Simulation summary

In the lab, In0.5Ga0.5N (alloy, wurtzite, P63mc) shows a band gap of 1.75 eV (film, 295 K, optical absorption). HSE06@PBE gives a (010)-oriented surface of ordered In0.5Ga0.5N (space group Cm) (d_slab = 8.4 Å) a computed minimum vertical band gap of 1.732 eV.